Task: estimate the BLYP result for monoclinic IrPd2Au3 in No. 12 ((100)-plane biaxial strain: -1.6%).
Answer: computed band gap 0.00 eV

Task: estimate the DFT-PBEsol result for tetragonal ordered ZnS0.8Te0.2 in No. 119.
Answer: computed band gap 1.02 eV

Q: What does DFT (LDA) give for tetragonal CoNiZnSn in No. 99 (under biaxial strain of +2.4% in the (001) plane, other dimensions fixed)?
A: The computed band gap is 0.00 eV.

Q: What does DFT (LDA) give for cubic perovskite SrSnO3 (10 GPa)?
A: The computed band gap is 2.35 eV.
Measurements on SrSnO3 (orthorhombic perovskite, Pnma) at ambient pressure find a band gap of 4.27 eV (indirect).

Task: estimate the DFT-PBE result for Sc4Ir7Co in C2/m.
Answer: computed band gap 0.00 eV

Q: What does PBE+D4 give for AgAsS2 in R-3?
A: The computed band gap is 0.96 eV.
Measurements on AgAsS2 (C2/c) find a band gap of 1.95 eV (powder, diffuse reflectance absorption edge).

Q: What does PBE+D3(BJ) give for trigonal ordered SnS0.5Se1.5 in No. 164 (12% unlike-species pairs, P-3m1 ordering)?
A: The computed band gap is 0.54 eV.

Q: What does DFT-PBEsol give for rhombohedral MgInAlO4 in No. 160 ((0001)-plane biaxial strain: +0.8%)?
A: The computed band gap is 2.52 eV.

Q: What does DFT (r2SCAN) give for TaNbCN in Cm (-2.4% uniaxial strain along [100])?
A: The computed band gap is 0.00 eV.

Q: What does revPBE give for tetragonal ordered ZnS0.5Se0.5 in No. 115?
A: The computed band gap is 1.55 eV.

Q: What does r²SCAN+SOC give for SnSTe in P-6m2 (on the lattice of WSTe)?
A: The computed band gap is 0.00 eV.

Task: estimate the DFT-PBEsol result for orthorhombic HfNbTiN3 in No. 44.
Answer: computed band gap 0.00 eV

Task: estimate the DFT (r2SCAN) result for rhombohedral ordered In0.5Al0.5As0.5Sb0.5 in No. 160 (in the unit cell of GaAlAsSb).
Answer: computed band gap 0.30 eV

Task: estimate the WC result for Heusler MnRh2Ge.
Answer: computed band gap 0.00 eV

Task: estimate the GW (G0W0 from PBE) result for cubic Cu2O in No. 224.
Answer: computed band gap 0.93 eV
As measured, it has a band gap of 2.2 eV (0 K).

Task: estimate the DFT (r2SCAN) result for orthorhombic Co2PtO4 in No. 74 (remark: not the ground state).
Answer: computed band gap 0.37 eV